Computed values

[DD-r²SCANH with spin-orbit coupling] RbBiO₂ (space group No. 166): computed bandgap energy = 1.9 eV
[DFT-PBEsol] TcP (space group No. 187): crystal density = 7.78 g/cm^3, N(E_F) = 0.49 per eV per atom
[r²SCAN+rVV10] Sr(OH)₂ (space group No. 164): crystal density = 3.25 g/cm^3, formation energy with respect to competing phases = 23 meV/atom, cohesive energy per atom = 4.44 eV per atom
[hybrid DFT (HSE06)] GeCl2 (space group Pnma): computed smallest direct band-gap energy E_g,dir = 3.88 eV
[DFT (r2SCAN)] Na₅SrSnSb (space group No. 160): formation energy from the elements = -0.5 eV per atom
[r²SCAN+rVV10] CsSi₄(SeH)₃Se₇ (space group No. 1): atomic volume = 28 Å3/atom
[r²SCAN+rVV10] Cd(OCN)₂ (space group No. 164) (remark: without LO-TO splitting): highest Γ-point phonon frequency = 2341 1/cm
[hybrid DFT (HSE06)] double perovskite Ba₂ScTaO₆: computed bandgap energy = 4.7 eV [measured: band gap 4.66 eV (powder, diffuse reflectance)]
[DFT-PBE] Sc₅Pt₂ (space group No. 15): crystal density = 6.64 g/cm^3, formation energy with respect to competing phases = 39 meV/atom, cohesive energy per atom = 5.32 eV per atom, N(E_F) = 1.52 per eV per atom
[r²SCAN+rVV10] CsIF₂ (space group No. 12): atomic volume = 27 Å3/atom
[rev-vdW-DF2] PbSn₂I₆ (space group No. 166): crystal density = 5.38 g/cm^3, formation energy with respect to competing phases = 1 meV/atom
[DFT (r2SCAN)] ThIr₂B₂C (space group No. 139): electrical resistivity due to phonon scattering at 300 K in the direction of highest conductivity, calculated with r²SCAN = 16.26 micro-ohm cm, r2SCAN electrical resistivity anisotropy ratio (max/min) = 1.1, electrical resistivity due to phonon scattering at 77 K, calculated with Ziman's formula and the r2SCAN functional = 2.24 micro-ohm cm, phonon-limited temperature coefficient of resistivity α (r2SCAN, 300 K) = 0.411 % per K, Drude momentum relaxation time at T = 300 K calculated with r²SCAN = 16.8 fs, unscreened plasma frequency ω_p from the r²SCAN functional = 4.09 eV
[DFT (r2SCAN)] PbSnS₂ (space group No. 11): high-frequency dielectric constant ε_∞ = 12.08
[DFT (r2SCAN)] InAsO4 (space group Cmcm), no spin: crystal density = 5.36 g/cm^3, cohesive energy per atom = 4.37 eV per atom
[DFT (r2SCAN)] BaOs₂P₂ (space group No. 139): electrical resistivity due to phonon scattering at 300 K in the direction of highest conductivity, calculated with r²SCAN = 22.88 micro-ohm cm
[DFT-PBE] Ra₃Pd₂PtCd₃ (space group No. 189): formation energy from the elements = -0.4 eV per atom
[DFT (r2SCAN)] CsLuSn2O6 (space group P63/mcm): crystal density = 5.39 g/cm^3, formation energy with respect to competing phases = 74 meV/atom, cohesive energy per atom = 5.13 eV per atom
[r²SCAN+rVV10] LiLa₃S₄ (space group No. 221): atomic volume = 24 Å3/atom
[DFT (r2SCAN)] Ba4Sb2O (space group Cmcm): averaged effective mass of the heavier carrier type (electron or hole) = 0.40 m0
[DFT (r2SCAN)] BaNbO₂N (space group No. 144): atomic volume = 14 Å3/atom
[vdW-DF-cx] α-GeSe (space group No. 62): computed bandgap energy = 0.5 eV [measured: band gap 1.16 eV (orthorhombic)]
[DFT (r2SCAN)] Ta₃W₂NiSi₃ (space group No. 38): crystal density = 13.23 g/cm^3, formation energy with respect to competing phases = 4 meV/atom, cohesive energy per atom = 7.01 eV per atom, N(E_F) = 0.43 per eV per atom
[a learned potential, Reuss's bound at 300 K, on a structure that the potential relaxed and DFT didn't] Li₄HgP₂ (space group No. 160): MLFF Reuss bound on the bulk modulus at T = 300 K = 47.3 GPa
[DFT (r2SCAN)] FePd5CuIn (space group P4/mmm): crystal density = 10.78 g/cm^3, formation energy with respect to competing phases = -5 meV/atom, cohesive energy per atom = 4.27 eV per atom, N(E_F) = 0.25 per eV per atom